crystal  space group  theory  ΔHf [eV per atom]  experimental value
FeB-type titanium monoboride  -  PBE+D3  -0.90  formation enthalpy -160 kJ/mol (298 K)
AlVTe2O8  P21/c  B3LYP  -1.94  -
B2 TiOs  Pm-3m  DFT (PBE)  -0.71  -
strontium iron arsenide  I4/mmm  BEEF-vdW  -0.53  -
BaCuTeF  P4/nmm  BEEF-vdW  -2.01  -
CuHg(SeO3)2  P21/c  r2SCAN+D3  -0.76  -
NiAs-type PtSn  P63/mmc  MACE-MPA-0 (a learned potential that was trained on PBE), at its own relaxed structure and not DFT's  -0.59  formation enthalpy -117 kJ/mol (give or take 0.022, at 298 K, by direct calorimetry)
rhombohedral bismuth(III) iodide  -  r2SCAN+rVV10  -0.51  formation enthalpy -150 kJ/mol (298 K)